VRu₃, slab model of the (111) surface, around 9 angstroms thick, outermost ruthenium swapped out for iridium
functional: DFT (LDA)
remark: doubtful
density of states within about 0.2 eV of the Fermi level: 1.080 states/eV per atom

(101̄0)-oriented hexagonal Ca₃Mg₃In₂ surface in P6̄2m, no. 189, 13.9 Å slab
functional: DFT (PBEsol)
density of states within about 0.2 eV of the Fermi level: 0.778 states/eV per atom

monoclinic BiTeSe₄ in P2/m, no. 10, 2D sheet, 4L
functional: rVV10
density of states within about 0.2 eV of the Fermi level: 0.566 states/eV per atom

(110)-oriented tetragonal Zr₂PdAl surface in P4/mmm, no. 123, 4.2 Å slab
functional: HSE12s
density of states within about 0.2 eV of the Fermi level: 1.048 states/eV per atom

(100)-oriented tetragonal BaRuIrGe₂ surface in I4̄m2, no. 119, 12.8 Å slab
functional: DFT (PBEsol)
density of states within about 0.2 eV of the Fermi level: 0.574 states/eV per atom

cubic Cs₂BiF₆ in Fm3̄m, no. 225
functional: mBEEF
density of states within about 0.2 eV of the Fermi level: 0.546 states/eV per atom

tetragonal DyMn₂Ge₂ in I4/mmm, no. 139
functional: HSEsol
density of states within about 0.2 eV of the Fermi level: 0.375 states/eV per atom
spin polarisation near the Fermi level: -36.44 %
largest spin moment on one atom: 5.062 μB
experiment: ordered moment = 10.2 μB (for Dy, neutron diffraction)

monoclinic V₂Te₃ in C2/m, no. 12
functional: rVV10
density of states within about 0.2 eV of the Fermi level: 0.727 states/eV per atom
shear modulus (Hill average): 17.04 GPa
Young's modulus (Hill average): 44.47 GPa
Poisson's ratio (Hill average): 0.305

monoclinic HfTaSe₂Te₂ in Cm, no. 8, 2D sheet, 2L
functional: optB86b-vdW
density of states within about 0.2 eV of the Fermi level: 0.490 states/eV per atom

Nb2Fe in I4/mmm, (100) surface, 4.7 Å film
functional: DFT (r2SCAN)
density of states within about 0.2 eV of the Fermi level: 0.922 states/eV per atom
spin polarisation near the Fermi level: 8.20 %
largest spin moment on one atom: 2.817 μB

(0001)-oriented trigonal Au₂ZnGa₂ surface in P3̄m1, no. 164, 15.8 Å slab
functional: DFT (LDA)
density of states within about 0.2 eV of the Fermi level: 0.323 states/eV per atom

TiNiZnIn in F-43m, (110) surface, 6.6 Å film
functional: WC
density of states within about 0.2 eV of the Fermi level: 0.773 states/eV per atom